Computed values

Q: What does HSE06 give for ordered Sb2Se2.5S0.5 (R3m)?
A: The calculated smallest direct gap is 0.45 eV.

Task: estimate the Boltzmann equation in the hybrid HSE06+D3 result for In2C3Te3 (P3m1) (temperature: 300).
Answer: average lattice thermal conductivity at room temperature from the Boltzmann transport equation (HSE06) 57.21 W m-1 K-1, smallest principal value of the HSE06 BTE lattice thermal conductivity tensor at room temperature 0.58 W m-1 K-1, anisotropy factor κ_lat(max)/κ_lat(min) at room temperature from the BTE with the HSE06 hybrid functional 148.5, mean frequency-normalised phonon linewidth at room temperature from HSE06 Boltzmann transport 3.08 % and κC/(κP + κC) at room temperature (phonon BTE, HSE06) 1.06 %

Task: estimate the r²SCAN result for V3ZnC2 (P6_3/mmc) (remark: the magnetic order is undecided).
Answer: maximum on-site magnetic moment 0.15 μ_B, μ0M 0.00 T, abs((N_↑ − N_↓)/(N_↑ + N_↓)) at EF 0.00 % and energy by which FM order is favored over the best competing order -1 meV per magnetic atom

Q: What does r²SCAN give for KInSn2Ge3 (Cmc2_1)?
A: The heat of formation is -0.14 eV per atom.

Task: estimate the r2SCAN's bands fitted to HSE06's (with spin-orbit coupling) result for Co3RhSn3Ge3Te6 (R-3).
Answer: SOC-included HSE06 gap of the input bands 0.93 eV

Measurements on NaSbS2 (β, NaCl type, high-temperature modification, Fm-3m) find a density of 3.6 g/cm³ (X-ray density).
Task: estimate the r²SCAN result for NaSbS2 (R-3m).
Answer: mass density 3.80 g/cm^3, E_compound − E_competing phases 64 meV atom⁻¹ and crystal binding energy relative to isolated atoms 3.13 eV per atom

Experiment gives LiGaO2 (Pna21) a volume of 10.75 Å³/atom (diffraction).
Q: What does HSE06 give for beta-LiGaO2?
A: The volume per atom is 10.8 Å3/atom.

Q: What does r2SCAN+rVV10 give for Ba2AuP (Cmcm)?
A: The mass density is 5.95 g/cm^3, the E_compound − E_competing phases is 132 meV atom⁻¹, the crystal binding energy relative to isolated atoms is 3.92 eV per atom and the Fermi-level density of states is 0.43 per eV per atom.

Q: What does G0W0@r2SCAN (with r2SCAN's spin-orbit coupling added) give for GaGe2P (I-42d)?
A: The smallest direct bandgap in single-shot GW (G₀W₀) with spin–orbit effects is 1.23 eV and the calculated G₀W₀+SOC gap difference Eg(direct) − Eg(fundamental) is 0.24 eV.

Task: estimate the a fit to the RPA's screening (on r2SCAN's bands) result for Ba2MoO5 (P2_12_12_1).
Answer: screening wave vector 1.39 Å⁻¹

Q: What does r²SCAN give for the (401) surface of Pt2Hf3O10 (C2/m)?
A: The ionization energy is 6.50 eV.

Task: estimate the r²SCAN result for the (100) surface of chalcopyrite LiInTe2 (I-42d) (remark: perhaps lowered by a distortion).
Answer: E_surf 0.44 J/m^2